Calculated properties

Crystal	Space group	Case	Method	Remark	Result	lab value
NbO8Ru3	#12	-	revTPSS	doubtful: it includes the strain energy of another functional's geometry	formation energy -1.3 eV per atom	-
AsBIn3P3	#156	-	DFT (LDA)	-	formation energy 0.1 eV per atom	-
C8H10N2O6	#1	uniaxially strained by +2.4% along [100], zero transverse strain	DFT (LDA)	-	calculated band gap 2.5 eV	-
ordered SnSe0.8Te0.2	#71	at the lattice parameters of Pb5Se4Te	DFT-r2SCAN	-	avg. NN distance r_NN 3.086 Å; mean bond length between the Sn site and its 6 nearest neighbours 3.127 Å	-
AgCa2O6Ru	#146	-	DFT-PBEsol	-	magnetic moment 0.1 Bohr magnetons per atom	-
ordered GeSe0.5Te0.5	#123	-	PET-OMat-S (machine-learned potential)	-	lowest optical phonon frequency at Γ (imaginary shown as negative) -113.0 cm⁻¹	-
AgBa2O4Sc	#123	-	DFT-HSE06	-	calculated band gap 3.2 eV	-
B2GeNp	#166	-	PET-OMat-S (machine-learned potential)	without LO-TO splitting	highest-frequency Γ mode without LO–TO splitting 875 cm⁻¹	-
C6H15Cl3CuN2O	#33	pressurized to 1 GPa	CHGNet 0.3.0+D3(BJ) (machine-learned potential)	-	cell volume per atom 9 Å³ per atom	C6H15Cl3CuN2O (Pna21) at ambient pressure: volume 9.76 Å³/atom (93 K, diffraction)
Fe7Ge	I4/mmm	-	DFT-HSE06	-	near-Fermi-level density of states (DOS, window half-width ≈ 0.2 eV) 0.460 states/eV per atom; near-E_F spin polarization -49.12 %; max. atomic spin moment m_s 3.107 Bohr magnetons	-
elpasolite Cl6Cs2NaSm	-	pressurized to 2 GPa	DFT-PBEsol	-	calculated band gap 0.0 eV	Cl6Cs2NaSm (Fm-3m): optical gap 4.71 eV (nanostructure, UV-vis absorption)
Al2Sr	#191	-	DFT (LDA)	-	calculated band gap 0.0 eV	-
ordered SnAs0.75P0.25	#221	-	DFT-r2SCAN	-	cell volume per atom 23 Å³ per atom	-
AuLaO2	#58	under biaxial strain of +1.5% in the (010) plane, other dimensions fixed	DFT-HSE06	-	calculated minimum vertical band gap 3.475 eV; E_strained − E_unstrained 3.924 meV atom⁻¹; mean in-plane stress σ_∥ (positive = tensile) 2.754 GPa	-
TaNb2W4Ti	R-3m	-	MACE-MPA-0 (machine-learned potential)	without LO-TO splitting	highest-frequency Γ mode without LO–TO splitting 286 cm⁻¹	-
AuCu4Ir	#47	-	vdW-DF3-opt1	-	cell volume per atom 13 Å³ per atom	-